According to MACE-MPA-0 (machine-learned potential), LaPtN [P42/mmc] has a lowest Γ-point phonon frequency excluding acoustic modes (imaginary reported as negative) of -52.88 1/cm. At the PET-OMat-S (machine-learned potential) level, 2H-Si (biaxially strained by -0.75% in the (0001) plane) shows a lowest Γ-point phonon frequency excluding acoustic modes (imaginary reported as negative) of 109.6 1/cm, a Tr(κL)/3 at room temperature of 110.4 W/(m K), a κ_lat ⊥ c at room temperature of 114.5 W/(m K), a κL along the c axis at room temperature of 102.2 W/(m K) and a mean phonon thermal conductivity κph at room temperature, excluding phonon-isotope scattering of 116.4 W/(m K). As measured, unstrained Si (Fd-3m) has a thermal conductivity of 150 W/(m K) (bulk). As measured, unstrained Si (diamond, Fd-3m) has a thermal conductivity of 1.5 W/(cm K), or 150 W/(m K) and a thermal conductivity of 148 W/(m K). At the MACE-MPA-0 (machine-learned potential) level, Ba₃Lu₂O₇ [No. 139] ((110) biaxial strain, ε∥ = +2%, ε⊥ = 0) shows a lowest Γ-point phonon frequency excluding acoustic modes (imaginary reported as negative) of 32.67 1/cm. At the DFT (PBEsol) level, ordered Ge₀.₁₂₅Si₀.₈₇₅ [No. 115] (biaxially strained by +3% in the (001) plane) shows a lowest Γ-point phonon frequency excluding acoustic modes (imaginary reported as negative) of 100.2 1/cm, a Tr(κL)/3 at room temperature of 51.66 W/(m K), a κ_lat ⊥ c at room temperature of 59.91 W/(m K), a κL along the c axis at room temperature of 35.16 W/(m K) and a mean phonon thermal conductivity κph at room temperature, excluding phonon-isotope scattering of 56.22 W/(m K). At the DFT (r2SCAN) level, BaAg₂SnS₂Se₂ [No. 5] shows a lowest Γ-point phonon frequency excluding acoustic modes (imaginary reported as negative) of 39.88 1/cm. According to DFT (r2SCAN), chalcostibite CuSbS₂ (biaxially strained by -2.4% in the (100) plane) has a lowest Γ-point phonon frequency excluding acoustic modes (imaginary reported as negative) of 34.33 1/cm, a Tr(κL)/3 at room temperature of 3.830 W/(m K) and a mean phonon thermal conductivity κph at room temperature, excluding phonon-isotope scattering of 3.845 W/(m K). In the lab, unstrained CuSbS2 (Pnma) shows a thermal conductivity of 1.5 W/(m K) (300 K). According to Stillinger-Weber (force field), Zn₇SeTe₆ [No. 160] has a lowest Γ-point phonon frequency excluding acoustic modes (imaginary reported as negative) of 25.58 1/cm. According to DFT (PBEsol), RbCrF6 [R-3] has a lowest Γ-point phonon frequency excluding acoustic modes (imaginary reported as negative) of 29.76 1/cm.